First-principles data

tetragonal SrNiSi (P4/nmm, no. 129) / hybrid DFT (HSE06) / volume: 23.7 Å³/atom
rhombohedral strontium zinc oxide (R-3m, no. 166), at p = 3 GPa / hybrid DFT (HSE06) / volume: 18.0 Å³/atom; vs experimental value: SrZnO2 (Pnma) at ambient pressure: volume = 13.90 Å³/atom (diffraction)
TiPtNi2 (P4/mmm) / DFT (r2SCAN) / volume: 12.7 Å³/atom
NbAuAl (I4mm) / DFT-PBEsol / volume: 16.3 Å³/atom
orthorhombic indium tantalate (Cmmm, no. 65) / PET-OMat-S (machine-learned potential) / volume: 12.8 Å³/atom; vs experimental value: InTaO4 (P2/c): volume = 11.98 Å³/atom (diffraction)
AuInSe2 (R-3m) / DFT (r2SCAN) / volume: 27.6 Å³/atom
monoclinic GeTiO4 (P21/c, no. 14) / r2SCAN+D3(BJ)-ATM / volume: 9.8 Å³/atom
orthorhombic germanium diselenide (C2221, no. 20) / r2SCAN-L / volume: 30.8 Å³/atom